Task: estimate the r²SCAN+rVV10 result for monoclinic Ba₄GeSeBr₂ (No. 10).
Answer: reflectance trough wavelength 430 nm and reflectivity at the dip 16 %

Q: What does r2SCAN give for rhombohedral Pd₄Lu₃ (No. 148)?
A: The mean Lu Bader volume is 14.3 Å³ and the mean Pd Bader volume is 23.0 Å³.

Q: What does r2SCAN give for monoclinic Y₄SiSe₂S (No. 10)?
A: The interband part of Im ε(ω) at a photon energy of 0.5 eV is 14, the interband part of Im ε(ω) at a photon energy of 0.75 eV is 9.4, the interband part of Im ε(ω) at a photon energy of 1 eV is 6.3, the interband part of Im ε(ω) at a photon energy of 1.25 eV is 4.6, the interband part of Im ε(ω) at a photon energy of 1.5 eV is 4.0 and the interband part of Im ε(ω) at a photon energy of 2 eV is 5.9.

Task: estimate the r2SCAN result for tetragonal Zr₄HfC₅ (No. 139).
Answer: CIE L* 72, CIELAB a* 1, color parameter b* 5 and CIELAB chroma 5

Task: estimate the r2SCAN result for AcInF6 (Fm-3m).
Answer: Ac 5f electron count per atom (filled states) 0.4, VBM-referenced center of mass of the occupied Ac 5f partial DOS -0.89 eV, F 2p electron count per atom (filled states) 5.6 and VBM-referenced center of mass of the occupied F 2p partial DOS -0.96 eV

Q: What does r2SCAN give for FePt6Al (P4/mmm)?
A: The Fe 3d electron count per atom (filled states) is 6.3, the normalized first moment of the occupied Fe 3d projected density of states about E_F is -4.20 eV, the Pt 5d electron count per atom (filled states) is 9.0, the normalized first moment of the occupied Pt 5d projected density of states about E_F is -3.66 eV, the Al 3p electron count per atom (filled states) is 2.1 and the normalized first moment of the occupied Al 3p projected density of states about E_F is -5.09 eV.

Q: What does r²SCAN + SOC give for C5H3BrOS (P21/c)?
A: The r2SCAN+SOC band gap is 2.69 eV.

Q: What does r²SCAN+rVV10 shifted to the HSE06 gap give for Rb2CeErSe4 (P2/m) (remark: 4f levels left out)?
A: The direct absorption edge (α = 1 μm⁻¹) is 2.99 eV, the calculated E_onset − E_g is 0.15 eV, the direct absorption edge (α = 10 μm⁻¹) is 4.86 eV, the direct contribution to the absorption coefficient at 589 nm is 0.00 per μm and the theoretical maximum power conversion efficiency of a 0.5 μm thick solar cell from direct absorption is 3.0 %.

Task: estimate the r2SCAN result for monoclinic Al₂V₂Nb (No. 12).
Answer: small-sphere absorption in water over the 400–700 nm range 12 μm²/μm³ and small-sphere absorption in water over the 700–1350 nm range 4.5 μm²/μm³

When C6H16F2N2O6SU (P-1) is measured, the volume is 9.26 Å³/atom (150 K, diffraction).
Q: What does r²SCAN+rVV10 give for triclinic C₆H₁₆F₂N₂O₆SU (No. 2)?
A: The volume is 9.0 Å³ per atom.

Q: What does r²SCAN+rVV10 give for C10H18FNO3 (P21)?
A: The effective mass of holes normal to the (100) plane is 7.7 m_e and the effective mass of holes in the b direction is 8.7 m_e.

Q: What does r²SCAN+rVV10 give for orthorhombic C₈H₃F₂NO (No. 19)?
A: The average electron effective mass is 7.00 m_e.

Q: What does r²SCAN+rVV10 give for orthorhombic C₃H₆ClN₃O₄ (No. 36)?
A: The DOS effective mass m_d* of the conduction band is 6.7 m_e, the effective density of states for electrons at T = 300 K is 4.3e+20 per cm³, the E_CB2 − E_CB1 is 0.00 eV, the hole eff. mass is 6.6 m_e, the valence band DOS mass is 10 m_e and the effective density of states in the valence band at 300 K is 8e+20 per cm³.

Task: estimate the HSE06 result for AgRhSnS3 (Cmcm).
Answer: calculated band gap 0.21 eV

Q: What does r2SCAN give for monoclinic CrCuBaS₃ (No. 11)?
A: The net magnetization is 0.00 μB per atom.

Q: What does r²SCAN+rVV10 give for orthorhombic HgBiFrTe₃ (No. 63)?
A: The mean Fr Bader volume is 43.4 Å³, the mean Bi Bader volume is 25.9 Å³, the mean Hg Bader volume is 26.8 Å³ and the mean Te Bader volume is 44.2 Å³.

Q: What does r2SCAN give for monoclinic Al₃Mo₂Nb₄C₃ (No. 15)?
A: The plasma energy ħω_p is 3.61 eV, the root-mean-square Fermi velocity is 4.60 ×10⁵ m/s, the electrical resistivity times electron MFP is 18.4 ×10⁻¹⁶ Ω m², the ħω_p,min is 2.19 eV, the largest intraband plasma frequency is 4.20 eV and the resistivity–mean free path product along the best axis is 14.3 ×10⁻¹⁶ Ω m².

Q: What does r2SCAN give for cubic PbCdLi₂ (No. 225)?
A: The avg. Bader charge (Li) is 0.86 e, the avg. Bader charge (Cd) is -0.53 e and the avg. Bader charge (Pb) is -1.18 e.

Task: estimate the r²SCAN+rVV10 result for orthorhombic PtRbCsS₂ (No. 44).
Answer: S 3p electron count per atom (filled states) 4.9 and VBM-referenced center of mass of the occupied S 3p partial DOS -3.02 eV

Task: estimate the r2SCAN result for tetragonal AuRh₃La₂Ge₄ (No. 115).
Answer: volume 19.2 Å³ per atom

Task: estimate the r2SCAN result for orthorhombic SnHf₂Y (No. 63).
Answer: V_zz at the Y nucleus -3.38 ×10²¹ V/m², (V_xx − V_yy)/V_zz at the Y site 0.02, V_zz at the Sn nucleus 0.83 ×10²¹ V/m² and (V_xx − V_yy)/V_zz at the Sn site 0.75

Q: What does r2SCAN give for Cu2Zn8Al (C2/m)?
A: The plasma energy ħω_p is 8.44 eV, the root-mean-square Fermi velocity is 11.8 ×10⁵ m/s, the electrical resistivity times electron MFP is 8.65 ×10⁻¹⁶ Ω m², the ħω_p,min is 6.51 eV, the largest intraband plasma frequency is 9.33 eV and the resistivity–mean free path product along the best axis is 7.09 ×10⁻¹⁶ Ω m².

Task: estimate the r2SCAN result for monoclinic KAcN₄H₈ (No. 15).
Answer: DOS effective mass m_d* of the conduction band 0.46 m_e, effective density of states for electrons at T = 300 K 7.8e+18 per cm³, E_CB2 − E_CB1 1.64 eV, hole eff. mass 5.4 m_e, valence band DOS mass 5.0 m_e and effective density of states in the valence band at 300 K 2.8e+20 per cm³

Task: estimate the r2SCAN result for rhombohedral TiRb₂TeO₆ (No. 146).
Answer: formation energy from the elements -2.08 eV per atom